{"formula": "Bi2Sn2Te5", "sg": "P-3m1", "xc": "rev-vdW-DF2", "mean atomic volume [A^3/atom]": 33.6}
{"formula": "tetragonal ZrGe2O6", "sg": "P4_2/mnm, tetragonal", "xc": "r2SCAN+rVV10", "mean atomic volume [A^3/atom]": 10.4}
{"formula": "Na2HfCl6", "sg": "R-3", "xc": "HSE06+D3", "mean atomic volume [A^3/atom]": 24.7}
{"formula": "cubic Fe13Si3", "sg": "Pm-3m, cubic", "xc": "r2SCAN", "mean atomic volume [A^3/atom]": 11.3}
{"formula": "cubic perovskite barium titanium oxide", "experiment": "volume 13.61 Å³/atom (diffraction)", "xc": "r2SCAN+rVV10", "mean atomic volume [A^3/atom]": 12.6}
{"formula": "paulmooreite (Pb2As2O5)", "experiment": "volume 17.26 Å³/atom (diffraction)", "xc": "r2SCAN", "mean atomic volume [A^3/atom]": 17.8}
{"formula": "DyZrPd6", "sg": "Fm-3m", "xc": "r2SCAN", "mean atomic volume [A^3/atom]": 16.4}
{"formula": "monoclinic AgYTe2", "sg": "C2/m, monoclinic", "xc": "r2SCAN+rVV10", "mean atomic volume [A^3/atom]": 30.4}
{"formula": "monoclinic Mg2SrBa3Si4O14", "sg": "Cm, monoclinic", "xc": "r2SCAN+rVV10", "mean atomic volume [A^3/atom]": 14.7}
{"formula": "monoclinic Cs2SiB4O9", "sg": "C2, monoclinic", "xc": "r2SCAN", "mean atomic volume [A^3/atom]": 14.2}
{"formula": "Na7Sr8Mn8CuH48", "sg": "Imm2", "xc": "r2SCAN", "mean atomic volume [A^3/atom]": 11.3}
{"formula": "rhombohedral molybdenum(IV) sulfide", "experiment": "volume 17.68 Å³/atom (diffraction)", "xc": "r2SCAN+rVV10", "mean atomic volume [A^3/atom]": 18.0}
{"formula": "monoclinic KFeC6O6N3·4H2O", "sg": "P2/c, monoclinic", "experiment": "volume 10.66 Å³/atom (110 K, diffraction)", "xc": "r2SCAN+rVV10", "mean atomic volume [A^3/atom]": 10.1}
{"formula": "rhombohedral rubidium hexafluoroarsenate", "sg": "R-3, rhombohedral", "xc": "r2SCAN+rVV10", "mean atomic volume [A^3/atom]": 14.3}
{"formula": "monoclinic Ga3MgSr2", "sg": "Cm, monoclinic", "xc": "HSE06", "mean atomic volume [A^3/atom]": 25.6}
{"formula": "rhombohedral TaScN2", "sg": "R-3m, rhombohedral", "xc": "r2SCAN", "mean atomic volume [A^3/atom]": 10.8}
{"formula": "Zn2Al2S5", "sg": "P21", "xc": "HSE06", "mean atomic volume [A^3/atom]": 21.1}
{"formula": "monoclinic Cr3RbO8", "sg": "C2/m, monoclinic", "xc": "HSE06", "mean atomic volume [A^3/atom]": 16.2}
{"formula": "A15 AuTa3", "sg": "Pm-3n, cubic", "experiment": "volume 17.78 Å³/atom (diffraction)", "xc": "r2SCAN", "mean atomic volume [A^3/atom]": 17.7}
{"formula": "Sc8As4Se3", "sg": "C2/m", "xc": "PBEsol", "mean atomic volume [A^3/atom]": 20.6}
{"formula": "triclinic Ti16InBi7O44", "sg": "P1, triclinic", "xc": "r2SCANh", "mean atomic volume [A^3/atom]": 12.2}
{"formula": "tetragonal bismuth trioxide", "sg": "P-42_1c, tetragonal", "experiment": "volume 16.91 Å³/atom (diffraction)", "xc": "HSEsol", "mean atomic volume [A^3/atom]": 16.6}
{"formula": "cubic IrHo", "sg": "Pm-3m, cubic", "experiment": "volume 19.36 Å³/atom (diffraction)", "xc": "r2SCAN", "mean atomic volume [A^3/atom]": 19.4}
{"formula": "monoclinic lead manganite", "sg": "C2/c, monoclinic", "xc": "r2SCAN", "mean atomic volume [A^3/atom]": 11.7}